rev-vdW-DF2 predicts that rhombohedral CaSn$_2$I$_6$ (R-3m, no. 166) has a ΔH$_f$ of -0.90 eV atom⁻¹.

r2SCAN+rVV10 predicts that orthorhombic Ba$_3$Cd$_2$In$_3$ (Cmcm, no. 63) has a ΔH$_f$ of -0.51 eV atom⁻¹.

DFT-r2SCAN predicts that trigonal Ir$_2$Cu (P-3m1, no. 164) has a ΔH$_f$ of 0.06 eV atom⁻¹.

DFT-r2SCAN predicts that orthorhombic Ga$_8$GeO$_{14}$ (Pmc2$_1$, no. 26) has a ΔH$_f$ of -1.98 eV atom⁻¹.

DFT-r2SCAN gives tetragonal Mn$_2$FeAl$_3$ (P4/mmm, no. 123) a ΔH$_f$ of -0.28 eV atom⁻¹.

DFT-r2SCAN predicts that Zr5Ga3C (P63/mcm) has a ΔH$_f$ of -0.73 eV atom⁻¹.

r2SCAN+rVV10 gives monoclinic Ho$_5$V$_2$O$_{12}$ (C2/m, no. 12) a ΔH$_f$ of -3.61 eV atom⁻¹.

DFT-r2SCAN gives rhombohedral Tb$_2$(CN$_2$)$_3$ (R-3c, no. 167) a ΔH$_f$ of -0.92 eV atom⁻¹.

DFT-HSE06 gives LaHfSbO6 (P312) a ΔH$_f$ of -2.80 eV atom⁻¹.

When MoO3 (orthorhombic MoO3 type, Pnma) is measured, the formation enthalpy is -180.3 kcal/mol, or -1.955 eV/atom (298 K). r2SCAN+U gives orthorhombic MoO$_3$ (Ama2, no. 40) a ΔH$_f$ of -1.83 eV atom⁻¹.

DFT-r2SCAN predicts that U2Ru2Sn (P4/mbm) has a ΔH$_f$ of -0.37 eV atom⁻¹.

Experiment gives GeTe (R3m) a formation enthalpy of -49.5 kJ/mol (powder, 298 K). DFT-r2SCAN predicts that alpha-GeTe (R3m, no. 160) has a ΔH$_f$ of -0.03 eV atom⁻¹.

DFT-r2SCAN gives monoclinic Sc$_2$Ti$_2$O$_7$ (C2/m, no. 12) a ΔH$_f$ of -3.54 eV atom⁻¹.

DFT-r2SCAN predicts that Ti3Si (Cmcm) has a ΔH$_f$ of -0.48 eV atom⁻¹.

DFT-r2SCAN gives tetragonal Pt$_5$AgSi (P4/mmm, no. 123) a ΔH$_f$ of -0.32 eV atom⁻¹.

DFT-r2SCAN gives tetragonal MnPd$_5$Ge (P4/mmm, no. 123) a ΔH$_f$ of -0.44 eV atom⁻¹.

r2SCAN+rVV10 gives La3Cu4Ge4 (Immm) a ΔH$_f$ of -0.69 eV atom⁻¹.

DFT-r2SCAN gives hexagonal VNiGa (P6$_3$/mmc, no. 194) a ΔH$_f$ of -0.35 eV atom⁻¹.

r2SCAN+rVV10 gives tetragonal SrPbBi$_2$TiNb$_2$O$_{12}$ (I4mm, no. 107) a ΔH$_f$ of -2.56 eV atom⁻¹.

DFT-HSE06 gives rhombohedral PbNi(BO$_3$)$_2$ (R-3, no. 148) a ΔH$_f$ of -1.80 eV atom⁻¹.

r2SCAN+rVV10 predicts that tetragonal Zn$_5$Te$_4$Se (I-4, no. 82) has a ΔH$_f$ of -0.58 eV atom⁻¹.

DFT-HSE06 predicts that rhombohedral KLaS$_2$ (R-3m, no. 166) has a ΔH$_f$ of -2.11 eV atom⁻¹.

r2SCAN+U predicts that monoclinic Cu$_2$Ge$_3$O$_8$ (C2/m, no. 12) has a ΔH$_f$ of -1.52 eV atom⁻¹.

DFT-r2SCAN gives monoclinic Pd$_8$Ge$_2$Te (C2/m, no. 12) a ΔH$_f$ of -0.41 eV atom⁻¹.

DFT-r2SCAN gives orthorhombic Pd$_7$Se$_4$ (P2$_1$2$_1$2, no. 18) a ΔH$_f$ of -0.30 eV atom⁻¹.

DFT-r2SCAN predicts that tetragonal NiPt$_2$ (I4/mmm, no. 139) has a ΔH$_f$ of -0.12 eV atom⁻¹.

r2SCAN+rVV10 predicts that Ba4GeSiS8 (Pmc21) has a ΔH$_f$ of -1.82 eV atom⁻¹.

DFT-r2SCAN gives trigonal Nb$_5$Sn (P-3m1, no. 164) a ΔH$_f$ of -0.11 eV atom⁻¹.

DFT-r2SCAN predicts that monoclinic Sc$_5$AsSe$_5$ (C2/m, no. 12) has a ΔH$_f$ of -1.90 eV atom⁻¹.

r2SCAN+rVV10 predicts that rhombohedral Li$_2$Ho$_2$Zn$_{15}$ (R-3m, no. 166) has a ΔH$_f$ of -0.29 eV atom⁻¹.

DFT-r2SCAN predicts that tetragonal Mg$_8$AuBe$_7$Si$_{16}$P$_{32}$ (I-4, no. 82) has a ΔH$_f$ of -0.41 eV atom⁻¹.

DFT-r2SCAN gives tetragonal Sc$_2$CdGe$_2$ (P4/mbm, no. 127) a ΔH$_f$ of -0.68 eV atom⁻¹.